Calculated properties

Formula, Symmetry, measured, Theory, Result
MgZn3SSe3, "P3m1, No. 156", -, PET-OMat-S (machine-learned potential), VRH shear modulus G 23.37 GPa; isotropic Young's modulus in the Voigt–Reuss–Hill (VRH) scheme 61.34 GPa; C11 87.10 GPa; C12 40.56 GPa; C13 32.65 GPa; C33 105.8 GPa
ZnHfO3, "R-3, No. 148", -, PBEsol, VRH shear modulus G 41.07 GPa; isotropic Young's modulus in the Voigt–Reuss–Hill (VRH) scheme 114.1 GPa; C11 304.4 GPa; C12 170.7 GPa; C13 102.5 GPa
baddeleyite-type TiO2, -, "TiO2 (P42/mnm): Poisson's ratio = 0.28 (296 K, purity 99.6%, sample density 4.01 g/cm3); TiO2 (phase not stated): Young's modulus = 288 GPa (polycrystal, 298 K); TiO2 (rutile, P42/mnm): longitudinal speed of sound = 9.15 km/s (polycrystal), transverse speed of sound = 5.138 km/s (single crystal, 298 K, Hill average from single-crystal constants, ultrasonic pulse); TiO2 (tetragonal): shear modulus = 113 GPa (293 K, polycrystal average from single-crystal data)", PBEsol, "VRH shear modulus G 102.2 GPa; isotropic Young's modulus in the Voigt–Reuss–Hill (VRH) scheme 261.5 GPa; polycrystalline Poisson's ratio ν (Hill average) 0.279; speed of sound (longitudinal, polycrystalline) 8.479 km/s; isotropic aggregate VS 4.697 km/s"
NaLi2LaP2, "P-3m1, No. 164", -, PET-OMAD-S (machine-learned potential), VRH shear modulus G 38.45 GPa; isotropic Young's modulus in the Voigt–Reuss–Hill (VRH) scheme 91.60 GPa; C11 110.7 GPa; C12 26.20 GPa; C13 25.76 GPa; C33 75.15 GPa
Ca2Pd4As3Sb, P-4m2, -, PET-OMat-S (machine-learned potential), VRH shear modulus G 17.02 GPa; isotropic Young's modulus in the Voigt–Reuss–Hill (VRH) scheme 47.85 GPa; C11 99.13 GPa; C12 65.51 GPa; C13 83.94 GPa; C33 120.9 GPa
In2GaPSb2, I-4m2, -, r2SCAN, VRH shear modulus G 29.62 GPa; isotropic Young's modulus in the Voigt–Reuss–Hill (VRH) scheme 75.13 GPa; C11 98.48 GPa; C12 22.02 GPa; C13 40.64 GPa; C33 83.11 GPa
CdRhF6, P-31c, -, MACE-MPA-0 (machine-learned potential), VRH shear modulus G 15.41 GPa; isotropic Young's modulus in the Voigt–Reuss–Hill (VRH) scheme 39.28 GPa; C11 40.50 GPa; C12 17.19 GPa; C13 23.13 GPa; C33 62.50 GPa
V2AlC, "R3m, No. 160", "V2AlC (211 MAX phase, P63/mmc): Poisson's ratio = 0.2; V2AlC (P63/mmc): shear modulus = 116 GPa (polycrystal, ultrasonic speeds of sound), Young's modulus = 277 GPa (polycrystal, sound velocity), longitudinal speed of sound = 7.989 km/s (polycrystal, ultrasonic speeds of sound), transverse speed of sound = 4.91 km/s (by ultrasonic pulse echo, on a polycrystal)", PET-OMat-S (machine-learned potential), "VRH shear modulus G 124.1 GPa; isotropic Young's modulus in the Voigt–Reuss–Hill (VRH) scheme 298.9 GPa; total energy with respect to the P63/mmc structure 14.44 meV per atom; polycrystalline Poisson's ratio ν (Hill average) 0.204; speed of sound (longitudinal, polycrystalline) 8.286 km/s; isotropic aggregate VS 5.053 km/s"
KAgCdS2, "P2/c, No. 13", -, PET-OMAD-S (machine-learned potential), "VRH shear modulus G 9.09 GPa; isotropic Young's modulus in the Voigt–Reuss–Hill (VRH) scheme 23.68 GPa; polycrystalline Poisson's ratio ν (Hill average) 0.302; speed of sound (longitudinal, polycrystalline) 2.766 km/s; isotropic aggregate VS 1.472 km/s; elastic Debye temperature θD 166.1 K"
Zn2Cd3S3Se2, "R3m, No. 160", -, PET-OMat-S (machine-learned potential), VRH shear modulus G 19.86 GPa; isotropic Young's modulus in the Voigt–Reuss–Hill (VRH) scheme 52.88 GPa; C11 78.63 GPa; C12 36.15 GPa; C13 35.32 GPa; C33 102.3 GPa
Cd2Hg3Te5, "I-4m2, No. 119", -, PBEsol, VRH shear modulus G 13.86 GPa; isotropic Young's modulus in the Voigt–Reuss–Hill (VRH) scheme 37.44 GPa; C11 64.98 GPa; C12 24.70 GPa; C13 36.03 GPa; C33 51.18 GPa
TiSeHBr, "R3m, No. 160", -, rev-vdW-DF2, VRH shear modulus G 25.56 GPa; isotropic Young's modulus in the Voigt–Reuss–Hill (VRH) scheme 64.10 GPa; C11 157.9 GPa; C12 43.09 GPa; C13 9.19 GPa